- LaOTe (space group Cmce): PBEsol formation energy -2.44 eV atom⁻¹
- Cu4In3 intermetallic (space group I4/mmm): SOGGA11 formation energy 0.06 eV atom⁻¹
- InAl3BN5 (space group R3m): PET-OMAD-S (machine-learned potential) formation energy -0.86 eV atom⁻¹
- TaNbW2Se6Te2 (space group P3m1): HSE06 (remark: doubtful: it includes the strain energy of another functional's geometry) formation energy -0.45 eV atom⁻¹
- stillwellite-type BO5PPb: r²SCAN formation energy -2.33 eV atom⁻¹
- Au3CuIr4Ni2Pt6 (space group P1): LDA (remark: doubtful: it includes the strain energy of another functional's geometry) formation energy 0.10 eV atom⁻¹
- InGa2Al3As6 (space group R3): PBEsol formation energy -0.34 eV atom⁻¹
- Ba6AlSbAs (space group P-6): PET-OMat-S (machine-learned potential) formation energy -0.60 eV atom⁻¹
- CaAg6Pb2 intermetallic (space group P4/mmm): HSE06 formation energy -0.06 eV atom⁻¹
- MoPt4 intermetallic (space group I4/m): PBEsol formation energy -0.29 eV atom⁻¹
- CaZn intermetallic (space group Pnma): MACE-MPA-0 (machine-learned potential) formation energy -0.26 eV atom⁻¹
- sodium copper sulfide (NaCu3S2) (space group R-3m): PET-OMat-S (machine-learned potential) formation energy -0.27 eV atom⁻¹
- Cr4Mo intermetallic (space group R-3m): RPA@r2SCAN formation energy 0.06 eV atom⁻¹
- HgIn4P4Se (space group R3m): r²SCAN formation energy -0.36 eV atom⁻¹
- BiCZr6 (space group R-3): PBEsol formation energy -0.36 eV atom⁻¹
- ordered Cd0.2Hg0.8Se (space group I-4): N12 formation energy -0.25 eV atom⁻¹
- ScP (space group P-6m2): RPA@r2SCAN formation energy -1.29 eV atom⁻¹; vs experiment: ScP (Fm-3m): formation enthalpy -343 kJ/mol (298 K, Knudsen effusion at 1767-2209 K)
- ZrTi5AlAs2 (space group Amm2): OFR2 (remark: doubtful: it includes the strain energy of another functional's geometry) formation energy -0.62 eV atom⁻¹
- Si4TaTi2W4Zr (space group Amm2): r²SCAN formation energy -0.46 eV atom⁻¹
- Cl2F2KRu (space group P4/mmm): r²SCAN formation energy -1.69 eV atom⁻¹
- AmSb (space group R-3m): LDA formation energy -0.81 eV atom⁻¹
- ordered Sn0.5Ge1.5Pb3 (space group R3m): vdW-DF3-opt2 (remark: doubtful: it includes the strain energy of another functional's geometry) formation energy 0.30 eV atom⁻¹
- Mg3HfAu4 intermetallic (space group P4/mmm): r²SCAN formation energy -0.58 eV atom⁻¹
- Ge2SSeTe2 (space group P2): r²SCAN (remark: doubtful: it includes the strain energy of another functional's geometry) formation energy -0.18 eV atom⁻¹